First-principles data

With DFT (PBE), we obtain for a neutral phosphorus antisite on the aluminum site in ordered In0.5Al0.5P (space group P-4m2) (32 atoms/cell) an average outward displacement of the defect's nearest neighbors of 0.043 Å and a maximum host-atom displacement Δr_max of 0.047 Å.

With DFT (PBEsol), we obtain for the (11-20) surface of ordered FeTe0.5Se0.5 (space group R-3m) (d_slab = 5.5 Å) (remark: doubtful) an E_vac − E_F of 4.48 eV.

Calculations on the (110) surface of Al2CoCu (space group P4/mmm) (d_slab = 8.0 Å) with DFT (PBE) yield an E_vac − E_F of 4.70 eV.

With DFT (PBE), we obtain for oxygen at the nitrogen position (next to 2 Hf and 4 Ti) in ordered Hf0.25Ti0.75N (space group C2/m) (x_O = 25%) a mean density of states in a window of roughly ±0.4 eV centred on E_F of 0.395 states/eV per atom.

Calculations on S substituting for Br in H2Cd2O2BrCl (space group P3m1) (11.1% S) with DFT (PBEsol) yield a length of lattice vector a of 3.681 Å, a c lattice constant of 10.46 Å, an average of the 6 shortest interatomic distances from the doping site of 2.723 Å and a ΔV/V (per-atom volumes) of -0.266 %.

Calculations on the (001) surface of rock-salt indium monotelluride (d_slab = 12.3 Å) with DFT (PBEsol) yield a mean distance to the closest neighbouring atom of 3.008 Å, a z_max − z_min of the slab's atomic positions of 9.816 Å and a minimum nearest-neighbour distance of 2.973 Å.

Calculations on a neutral vacant selenium site (site 3 of 3) in nevskite (bismuth monoselenide) (space group P-3m1) (36 atoms/cell) with PBE+D3(BJ) yield an average outward displacement of the defect's nearest neighbors of -0.167 Å and a maximum host-atom displacement Δr_max of 0.168 Å.

Calculations on ordered Ga0.75Al0.25P (space group P-4m2) with DFT (PBEsol) yield a length of lattice vector a of 3.852 Å and a c lattice constant of 10.88 Å.

Calculations on BiSbSeTe2 (space group R3m) with hybrid DFT (HSE06) yield a calculated minimum direct band gap of 0.466 eV.

Calculations on the (11-20) surface of TiRh (space group P-6m2) (d_slab = 8.6 Å) with DFT (PBE) yield an E_vac − E_F of 3.87 eV.

With WC, we obtain for a nanosheet of CrI2Cl a maximum spin magnetic moment on a single atom of 2.781 μB.

Calculations on B2 TiZn with DFT (PBE) yield a calculated E_LUMO − E_HOMO of 0.000 eV.

With PET-OMAD-S (machine-learned potential), we obtain for phosphorus at the antimony position (site 2 of 5) in AlB4Sb5 (space group Cm) (site fraction 1/15) an energy of substitution of -0.81 eV.

With DFT (PBEsol), we obtain for Al2GaBNP3 (space group Amm2) a crystallographic density D_x of 3.227 g/cm³, a mean distance to the closest neighbouring atom of 1.962 Å, a length of lattice vector a of 3.476 Å, a b of 7.090 Å, a c lattice constant of 10.08 Å and a mean shortest distance from Ga to any other atom of 2.061 Å.

With DFT (r2SCAN), we obtain for carbon at the nitrogen position (next to 2 Ga and 2 Sc) in ScGa3Al2N6 (space group Cm) (x_C = 5.56%) a length of lattice vector a of 11.77 Å, a b of 3.203 Å, a c lattice constant of 7.655 Å, an average of the 4 shortest interatomic distances from the doping site of 2.031 Å and a ΔV/V (per-atom volumes) of 0.680 %.

Calculations on In2CS (space group R3m) with DFT (PBE) (remark: doubtful: it includes the strain energy of another functional's geometry) yield a ΔH_f of 0.24 eV atom⁻¹.

Calculations on Sb2S2BrI (space group Pmn21) with PBE+D3(BJ) yield an electron effective mass m* of 0.39 m_e.

Calculations on Mg2PbO4 (space group Fd-3m) with PBE+D3(BJ) yield a directionally averaged hole effective mass (harmonic mean) of 1.595 m_e.

With DFT (PBE), we obtain for Ga substituting for Si (site 2 of 2) in Ge3Si3N8 (space group C2) (1 in 6) an energy of substitution of 2.69 eV.

Experiment gives bulk SiC (cubic, F-43m) a smallest direct gap of 6.0 eV (300 K). With HSE06@PBE, we obtain for the (10-10) surface of 4H-silicon carbide (hydrogen-terminated film, 5.3 Å thick) a calculated minimum direct band gap of 4.216 eV.

Calculations on germanium at the antimony position (site 4 of 4) in ordered InP0.2Sb0.8 (space group R3m) (site fraction 1/12) with DFT (PBEsol) (remark: doubtful: it relaxed to a cell whose proportions differ from the given one's by over 8%) yield a mean density of states in a window of roughly ±0.4 eV centred on E_F of 0.137 states/eV per atom.

Experiment gives NbZn3 (Pm-3m) a volume of 15.22 Å³/atom (diffraction). With DFT (PBE), we obtain for L12 NbZn3 (space group Pm-3m) a V/N of 15.2 Å³/atom.

Calculations on a (11-20) film of GaAlN2 (about 8 Å thick, with Sc for the outermost Al) with DFT (PBEsol) yield a mean distance to the closest neighbouring atom of 1.900 Å, a z_max − z_min of the atomic positions of 6.696 Å and a nearest-neighbour separation between a substitutional atom and the host film of 2.015 Å.

With PET-OMat-S (machine-learned potential), we obtain for Al3Ga3As4Sb2 (space group Cm) a ΔH_f of -0.30 eV atom⁻¹.